Computed values

According to r²SCAN+rVV10, BN4PZn2 (I-4, tetragonal) has a V/N of 8.9 Å³ per atom.
At the HSE level, lanthanum indium telluride (LaInTe2) (Amm2, orthorhombic) shows a theoretical minimum direct band gap of 0.62 eV, a density ρ of 6.77 g/cm3 and a formation energy ΔEcp relative to the most competing phases of -18 meV atom⁻¹.
According to the Wannier-Mott model (on r²SCAN's masses and permittivity), Ag2ClK3Te2 (R-3m, rhombohedral) has a Wannier–Mott exciton Rydberg energy Ry* of 0.050 eV and an a_exc (Wannier-Mott) of 27.9 Å.
At the r²SCAN+U+rVV10 level, cesium niobium vanadium bromide (Cs2NbVBr6) (Pmma, orthorhombic) shows a density ρ of 4.75 g/cm3 and a formation energy ΔEcp relative to the most competing phases of 30 meV atom⁻¹.
At the r²SCAN+rVV10 level, tantalum fluoride (TaF5) (I4/m, tetragonal) shows an incompressibility of 35 GPa.
Experimentally, FeNaO2 (Pna21) has an ordered moment of 4.2 μB (β, for Fe, 290 K). Experimentally, FeNaO2 (R-3m) has a saturation moment per atom of 1.25 μB (in a saturating field, pulsed-field magnetization to 25 T). According to r²SCANh, β-FeNaO2 has a maximum on-site magnetic moment of 3.68 μ_B, a Js of 0.00 T and a magnetic energy difference ΔE = E_other − EFM (lowest-energy other order) of -314 meV per magnetic atom.
At the r²SCAN+U+rVV10 level, wolframite-type MnMoO4 shows a theoretical energy band gap of 1.72 eV.
At the HSEsol level, K2Na2BeP2 (R-3m) shows a theoretical energy band gap of 1.59 eV.
According to r²SCAN, Sr5Ti2O9 (I4/mmm) has a total magnetic moment per atom of 0.00 μ_B/atom.
At the r²SCAN level, intermetallic ThIrSn (P-62m, hexagonal) shows a rigidity modulus of 60 GPa and a modulus of elasticity in tension of 159 GPa.
According to r²SCAN+U, tantalum molybdenum oxide (TaMoO4) (P-421m, tetragonal) has a maximum on-site magnetic moment of 1.72 μ_B, a Js of 0.00 T and a magnetic energy difference ΔE = E_other − EFM (lowest-energy other order) of -8 meV per magnetic atom.
According to GGA-PBE, ordered Hf0.5Zr0.5Ta2Si (I-4m2, tetragonal) has a theoretical energy band gap of 0.00 eV.
At the r²SCAN level, lithium strontium arsenide (Li4SrAs2) (R-3m, rhombohedral) shows a total magnetic moment per atom of 0.00 μ_B/atom.
At the r²SCAN level, iron rhodium hydride (Fe7RhH) (Pmm2, orthorhombic) shows an E_f of -0.06 eV per atom.
According to r²SCAN, strontium palladium oxide (SrPdO3) (Pm-3m, cubic) has an E_f of -1.47 eV per atom.
In experiments on LiSrAlF6 (P-31c), the optical gap is 10.4 eV (optical absorption edge). According to HSE, lithium strontium aluminum fluoride (LiSrAlF6) (P-31c, trigonal) has a theoretical minimum direct band gap of 9.88 eV.